Zr3TiO8 (I-42m) was studied in MACE-MPA-0 (machine-learned potential), where its volume equals 11.5 Å³/atom.

Within PET-OMat-S (machine-learned potential), Ga3PAs2 (Imm2) is found to have a volume of 22.8 Å³/atom.

Within DFT-PBE, YSc2N3 (C2/m) is found to have a volume of 12.6 Å³/atom.

Within DFT-PBEsol, MgCu3 (R-3m) is found to have a volume of 13.2 Å³/atom.

Within DFT-r2SCAN, YAlIn2 (P4/mmm) is found to have a volume of 22.8 Å³/atom.

AuCuSn2 (P-3m1) was studied in SevenNet-0 (machine-learned potential), where its volume equals 21.3 Å³/atom.

In3GaSbP3 (R3m) was studied in DFT-PBE, where its volume equals 27.3 Å³/atom.

Sb2SSeTe (P21/m) was studied in DFT-PBE, where its volume equals 30.6 Å³/atom.

TaNbVN3 (P-6) was studied in PET-OMat-S (machine-learned potential), where its volume equals 10.9 Å³/atom.

Within MACE-MPA-0 (machine-learned potential), Sr2RuNbO6 (I4/m) is found to have a volume of 13.1 Å³/atom.

Experiment gives Si (Fd-3m) a volume of 20.02 Å³/atom (diffraction). Within DFT-PBE, elemental silicon is found to have a volume of 20.4 Å³/atom.

La2LuScO6 (P3m1) was studied in DFT-r2SCAN, where its volume equals 14.2 Å³/atom.

Measurements on WC (P-6m2) find a volume of 10.38 Å³/atom (diffraction). α-tungsten monocarbide was studied in PET-MAD-S 1.6 (machine-learned potential), where its volume equals 10.5 Å³/atom.

Within MACE-MPA-0 (machine-learned potential), hafnium zirconate (I41/a) is found to have a volume of 11.5 Å³/atom.

Within DFT-PBEsol, BaSrH3NO6 (P-6) is found to have a volume of 11.9 Å³/atom.

Within PBE+D3, Sr5CdO6 (Pmmm) is found to have a volume of 16.4 Å³/atom.

LiCuCl2 (P3m1) was studied in PBE+U, where its volume equals 20.6 Å³/atom.

Cd3Mg4ZnS5Se3 (Cm) was studied in DFT-PBE, where its volume equals 25.1 Å³/atom.

Measurements on KMnF3 (Pm-3m) find a volume of 14.68 Å³/atom (240 K, diffraction). Within PET-OMat-S+D3(BJ) (machine-learned potential), cubic potassium trifluoromanganate is found to have a volume of 15.2 Å³/atom.

Al2InGa3As6 (P31m) was studied in DFT-PBEsol, where its volume equals 23.5 Å³/atom.

Within DFT-PBEsol, RuCo2 (P-3m1) (remark: not the ground state) is found to have a volume of 11.5 Å³/atom.

Within DFT-PBE, AlGa3O6 (Cm) is found to have a volume of 10.6 Å³/atom.

Mn3Ir (P63/mmc) was studied in PET-OMat-S (machine-learned potential), where its volume equals 11.6 Å³/atom.

B4Ge (Cm) was studied in MACE-MPA-0 (machine-learned potential), where its volume equals 9.8 Å³/atom.

Within GFN1-xTB (tight binding), B2NP (Cm) is found to have a volume of 9.8 Å³/atom.

GaAlSeS2 (Cm) was studied in DFT-PBEsol, where its volume equals 19.8 Å³/atom.

In experiments on Fe2TeO6 (P42/mnm), the volume is 10.69 Å³/atom (diffraction). Fe2TeO6 (P42/mnm) was studied in SevenNet-0 (machine-learned potential), where its volume equals 11.2 Å³/atom.

Within PBE+D3(BJ), InSe (R3m) is found to have a volume of 29.0 Å³/atom.

Measurements on WO2 (P21/c) find a volume of 11.09 Å³/atom (diffraction). Within DFT-PBEsol, tungsten(IV) oxide (P21/c) is found to have a volume of 9.9 Å³/atom.

Within DFT-PBE, Pb3S2Se (P-3m1) is found to have a volume of 27.9 Å³/atom.

Within PET-OMat-S (machine-learned potential), W4Al4BiSb3 (Imm2) is found to have a volume of 17.8 Å³/atom.

TaNb3 (Fm-3m) was studied in DFT-PBEsol, where its volume equals 17.5 Å³/atom.